Computed values

tetragonal YSbGa₄Al₂N₈ (I4̄m2, #119) | DFT (PBE) | volume 13 Å³/atom
orthorhombic tridymite (silica) (C222₁, #20), +0.75% uniaxial strain along [100] | Tersoff (force field) | volume 16 Å³/atom; vs measured: unstrained SiO2 (C2221): volume = 15.08 Å³/atom (diffraction)
tetragonal MoCoNiSi₆ (I4mm, #107) | DFT (PBEsol) | volume 14 Å³/atom
orthorhombic Zr₃WRu₂Si₃ (Amm2, #38) | DFT (PBE) | volume 16 Å³/atom